Calculations on Pt2Au4Al (I4/mmm) with r2SCAN meta-GGA yield a calculated bandgap energy of 0.00 eV.

With r2SCAN+rVV10, we obtain for a (001)-oriented surface of PbSe (I41/amd) an ionisation energy of 4.55 eV.

Calculations on K2Zn2As2Br (I4/mmm) with r2SCAN meta-GGA yield a magnetic moment of 0.00 μ_B/atom.

Calculations on Fe2CoAs2P4 (P-1) (gap: G0W0, wavelength: 248, thickness: 500) with r2SCAN with independent particles and G0W0's gap, where absorption reaches 1 per μm (remark: by direct transitions alone, 0.14 eV above the indirect gap) yield an absorption onset (α = 1 μm⁻¹) of 0.80 eV.

Calculations on VOF3 (I41/a) with r2SCAN meta-GGA yield a magnetic moment of 0.00 μ_B/atom.

With Boltzmann equation in PET-MAD, on a structure that the potential relaxed and DFT didn't, we obtain for GaAl2As3 (P3m1) (temperature: 300) a wave-like tunneling fraction of κ_L at 300 K from the Boltzmann transport equation with a machine learning potential of 0.28 %, a relative contribution of four-phonon processes to the scattering of heat-carrying modes at 300 K, from the Boltzmann transport equation with a machine-learned potential of 11.7 %, a cutoff MFP giving half of the total lattice thermal conductivity at 300 K by the BTE with a machine-learned force field of 213.4 nm, an a-axis lattice thermal conductivity at 300 K (BTE, machine-learned potential) of 45.98 W m⁻¹ K⁻¹, a lattice thermal conductivity along the b axis at 300 K from the Boltzmann transport equation with a machine-learning potential of 45.98 W m⁻¹ K⁻¹ and a lattice contribution to the c-axis thermal conductivity at 300 K from Boltzmann transport theory with a machine learning potential (MLP) of 36.17 W m⁻¹ K⁻¹.

With r2SCAN meta-GGA, we obtain for Cs3Ag (P-62m) (remark: the magnetic order is undecided) a magnetic moment of 0.08 μ_B/atom.

Calculations on a (101)-oriented surface of Rb2As3 (Fddd) with r2SCAN meta-GGA yield a surface energy σ of 0.16 J m⁻².

With r2SCAN meta-GGA, we obtain for PaMn2 (I4/mmm) a ρ of 10.24 g/cc, a formation energy with respect to competing phases of 83 meV/atom, an atomisation energy per atom of 4.22 eV per atom and an electronic density of states at the Fermi level N(E_F) of 0.73 per eV per atom.

Calculations on Ca5Bi2O5 (P4/mmm) with r2SCAN, for the best-conducting or the mean polarisation yield a lowest plasmon energy for the electric field along the most conductive direction or averaged over directions of 3.29 eV.

With r2SCAN meta-GGA, we obtain for a (10-13)-oriented surface of TiReC2 (P63/mmc) a surface energy σ of 1.90 J m⁻².

With r2SCAN meta-GGA, we obtain for the (210) surface of CaSiN2 (Pna21) (remark: may be polar) a surface energy σ of 1.60 J m⁻².

With r2SCAN+rVV10, we obtain for Zr6MoTe2 (P-62m) (remark: the magnetic order is undecided) a largest site-resolved magnetic moment of 0.21 Bohr magnetons, a magnetisation μ_0M of 0.07 T, a spin polarization ratio at the Fermi energy (absolute value) of 45 % and a ferromagnetic stabilization energy relative to the lowest competing magnetic order of 4 meV per magnetic atom.

Calculations on Sc3NCl3 (I4132) (start: r²SCAN) with G0W0@r2SCAN yield a τ_e at 2 eV (G₀W₀) of 2.8 fs, an electron IMFP at 2 eV (G0W0) of 0.3 nm and an electron IMFP at 5 eV (G0W0) of 0.2 nm.

Calculations on AgAuGaAlTe4 (I-4) (temperature: 600, bands: hse06, carriers: holes, doping: 19) with phonons at Γ and the response to a field (r2SCAN) yield an AMSET input static dielectric constant ε_0 of 13.8 and an effective polar-mode energy E_po of 13 meV.

Calculations on Sm3RhO7 (Cmcm) with r2SCAN meta-GGA (remark: 4f moments left out; the magnetic order is undecided) yield a largest site-resolved magnetic moment of 0.91 Bohr magnetons, a magnetisation μ_0M of 0.16 T and a ferromagnetic stabilization energy relative to the lowest competing magnetic order of 1 meV per magnetic atom.

As measured, Ni3Sb (Pmmn) has a volume of 13.02 Å³/atom (diffraction). Calculations on Ni3Sb (I4/mmm) with r2SCAN meta-GGA yield an atomic volume of 12.6 Å³/atom.

Calculations on RbTlCu2O2 (P-4m2) (temperature: 300) with r2SCAN+U yield a lattice thermal conductivity along the c axis at 300 K (BTE, r2SCAN+U) of 0.77 W m⁻¹ K⁻¹.

Calculations on MgRuB4 (Pbam) with r2SCAN+rVV10 yield a magnetic moment of 0.00 μ_B/atom.

With r2SCAN meta-GGA, we obtain for Be3CoSe4 (P-43m) a largest site-resolved magnetic moment of 2.33 Bohr magnetons, a magnetisation μ_0M of 0.00 T and a ferromagnetic stabilization energy relative to the lowest competing magnetic order of -32 meV per magnetic atom.

With r2SCAN meta-GGA, we obtain for a (150)-oriented surface of YZn2Ga (Cmcm) a surface energy σ of 1.18 J m⁻².

Calculations on SrLaC4 (P2/c) with r2SCAN, from the optical spectrum yield a free-carrier plasma energy of 3.28 eV.

With strained cells' stresses (r2SCAN), we obtain for Te5Se (P2/c) (temperature: 300, bands: hse06, carriers: holes, doping: 19) a longitudinal elastic modulus (AMSET input) of 19 GPa.

With TASK, we obtain for BaAgSeF (P4/nmm) a calculated bandgap energy of 2.52 eV.